formula	symmetry	case	method	result	experiment
SiP	C2/m	-1.5% uniaxial strain along [010]	r2SCAN+D4	theoretical smallest direct gap 1.538 eV	unstrained SiP (Cmc21): band gap = 1.71 eV
ScZrRuFe	F-43m, no. 216	-1.5% biaxial strain in the (001) plane	DFT-PBEsol	lowest optical phonon at the zone centre (negative if imaginary) 180.7 cm⁻¹	-